DFT results

Within r2SCAN meta-GGA, Ag2TaNbO6 [P21] is found to have a magnetic moment per atom of 0.00 μ_B/atom.
Sc₅Rh₄Cd₇ [P4/mmm, tetragonal] was studied in r2SCAN meta-GGA, where its rms Fermi velocity equals 5.56 10⁵ m/s and its intermediate-to-minimum plasma frequency ratio equals 1.2.
In experiments on SrNbO2N (perovskite, I4/mcm), the band gap is 1.8 eV (powder, UV-vis diffuse reflectance spectroscopy). Within r2SCAN meta-GGA, SrNbO₂N [P4mm, tetragonal] is found to have a calculated smallest valence-to-conduction band separation at the same k-point of 2.35 eV.
Within HSE06 hybrid DFT, Na₂ZnBr₄ [Pnma, orthorhombic] is found to have a calculated VBM–CBM gap of 5.13 eV.
Within r2SCAN meta-GGA, ZrGa [I4₁/amd, tetragonal] is found to have a volumetric mass density of 6.96 g/cm3 and a DOS(EF) of 0.48 per eV per atom.
NaRa2Pt2 [R-3m] was studied in r2SCAN meta-GGA, where its volumetric mass density equals 7.41 g/cm3, its E_compound − E_competing phases equals 199 meV atom⁻¹, its cohesive energy (E_coh) equals 3.48 eV/atom and its DOS(EF) equals 0.40 per eV per atom.
CsClO₂ [Cmcm, orthorhombic] was studied in r2SCAN meta-GGA, where its ΔEf equals -0.78 eV/atom.
Within r2SCAN+rVV10, Ga3AlSb4 [I-42m] is found to have a calculated Kane energy at the minimum direct band gap of 14.07 eV.
Within an independent-particle absorption spectrum (r2SCAN+rVV10, shifted to G0W0's gap), LiAlSn₂As₄ [I-4, tetragonal] (gap: G0W0, wavelength: 589, thickness: 100) is found to have a calculated optical absorption edge minus bandgap of 0.05 eV, a refractive index n (λ = 589 nm) of 3.76 and a refractive-index anisotropy at 589 nm of 0.019.
Nb₅Se₄ [I4/m, tetragonal] was studied in r2SCAN meta-GGA, where its energy width of the hyperbolic regime equals 0.00 eV, its chroma √(a*² + b*²) equals 2, its lightness index L* equals 76, its color coordinate a* equals 1, its CIELAB b* equals 2 and its lowest principal plasma energy equals 2.78 eV.
Within r2SCAN meta-GGA, BiCl₃ [Pnma, orthorhombic] is found to have a calculated VBM–CBM gap of 3.86 eV.
RbCd₂ [Imma, orthorhombic] was studied in DFT-LDA, where its ΔEf equals -0.02 eV/atom.
As measured, PdSeO3 (P21/m) has an optical gap of 2.71 eV (nanostructure, 2 layers, UV-vis absorption). Within HSE06+D3, PdSeO₃ [P2₁/m, monoclinic] is found to have a calculated VBM–CBM gap of 3.08 eV.
Within HSE06 hybrid DFT, Li₂Ca₃Ge₂Te₆ [R-3m, rhombohedral] is found to have a calculated smallest valence-to-conduction band separation at the same k-point of 2.12 eV and a calculated band gap including spin-orbit coupling of 1.93 eV.
Cs2AuF [Cmcm] was studied in r2SCAN+rVV10, where its ΔEf equals -1.58 eV/atom.
Ni₂InSn₃ [Fmm2, orthorhombic] was studied in r2SCAN meta-GGA, where its solar absorptance of a flat surface equals 34 %, its −ε1/ε2 at 633 nm equals 0.21, its reflectance R at λ = 633 nm equals 62 %, its luminous transmittance in daylight (10 nm film) equals 19 %, its absolute reflectance anisotropy between polarizations at 633 nm equals 7 points and its ⟨ε2^inter⟩ (λ = 800–2500 nm) equals 48.6.
LiInRh4O8 [F-43m] was studied in DD-r2SCANH with spin-orbit coupling, where its calculated VBM–CBM gap equals 2.28 eV.
Within r2SCAN, with polar phonons by Feynman's polaron, RbNaO [P4/nmm, tetragonal] is found to have a phonon-renormalised electron mass (Fröhlich polaron) of 0.593 m₀.
Within HSE06 hybrid DFT, Ra₂MgF₆ [Fm-3m, cubic] is found to have a calculated smallest valence-to-conduction band separation at the same k-point of 8.99 eV.
In experiments on KVO3 (Pbcm), the static permittivity is 9.5 (single crystal, along c). Within r2SCAN meta-GGA, KVO₃ [Pbcm, orthorhombic] is found to have an εs of 12.1.
Within r2SCAN meta-GGA, CsCu₅S₃ [Pmma, orthorhombic] is found to have a magnitude of negative relative to positive mode contributions to the thermal expansion coefficient at 300 K (r2SCAN) of 0.0 %.
NaTlAl₂Se₄ [I422, tetragonal] was studied in r2SCAN+rVV10, where its ΔEf equals -1.03 eV/atom.
Li₃Ca₂MgAs₃ [R3m, rhombohedral] was studied in HSE06 hybrid DFT, where its calculated smallest valence-to-conduction band separation at the same k-point equals 2.43 eV.
HoPd₅Ge [P4/mmm, tetragonal] was studied in PBEsol, quasi-harmonic to first order, where its orientationally averaged linear TEC α at T = 300 K (GGA-PBEsol) equals 10.4 10⁻⁶/K, its average linear thermal expansion coefficient from 300 to 1000 K calculated with PBEsol equals 10.8 10⁻⁶/K, its mode-averaged Grüneisen parameter at 300 K calculated with the PBEsol functional equals 2.00 and its PBEsol thermal pressure coefficient at 300 K equals 4.89 MPa/K.
Within r2SCAN meta-GGA, IrBe₃ [Immm, orthorhombic] is found to have a current spin polarisation (positive for majority spin) of 0.0 %.
Rb₂K₂I [P4/nmm, tetragonal] was studied in r2SCAN+rVV10, where its volume per atom equals 68.1 A^3/atom.
Within DFT (PBEsol), VCoP [Pnma] is found to have a volumetric mass density of 7.05 g/cm3 and a DOS(EF) of 0.95 per eV per atom.
Within r2SCAN meta-GGA, LiAs [P2₁2₁2₁, orthorhombic] is found to have a largest principal effective mass of holes of 1.57 m₀, a splitting between the top two valence bands at the VBM of 0.85 eV, a minimum energy separation to the next conduction band for states near the CBM of 0.02 eV, a minimum splitting between the top two valence bands near the VBM of 0.62 eV, an energy separation between the CBM and the opposite-spin conduction band edge of 0.00 eV and an abs(Ev↑ − Ev↓) of 0.00 eV.
Within r2SCAN meta-GGA, ZnGa₂S₄ [P-42m, tetragonal] is found to have an off-diagonal share of the lattice thermal conductivity at 300 K from r2SCAN Boltzmann transport of 0.0 %, a lattice thermal conductivity anisotropy κ_max/κ_min at 300 K (r2SCAN) of 1.2, a minimum over directions of the r2SCAN lattice thermal conductivity (LTC) at 300 K of 14.19 W/(m K), a mode-averaged phonon linewidth normalized by frequency at 300 K with the r2SCAN meta-GGA of 0.7 %, a largest principal value of the r2SCAN BTE lattice thermal conductivity tensor at 300 K of 16.75 W/(m K) and a phonon mean free path at 50% cumulative lattice thermal conductivity at 300 K (BTE, r2SCAN) of 130.6 nm.
Within Boltzmann equation in r2SCAN, NbBO4 [I41/amd] (temperature: 300, grain: 20) is found to have a mean κ_lat at T = 300 K obtained by solving the phonon Boltzmann equation with r2SCAN force constants of 38.36 W/(m K) and a r2SCAN κph at 300 K for a crystallite size of 20 nm of 9.7 W/(m K).
Cs2TlBiBr6 [P4/m] was studied in r2SCAN+rVV10, where its volumetric mass density equals 4.79 g/cm3, its E_compound − E_competing phases equals 71 meV atom⁻¹, its cohesive energy (E_coh) equals 2.86 eV/atom and its DOS(EF) equals 0.12 per eV per atom.
WOSBr₆ [P1, triclinic] was studied in r2SCAN+rVV10, where its volumetric mass density equals 4.83 g/cm3 and its cohesive energy (E_coh) equals 3.22 eV/atom.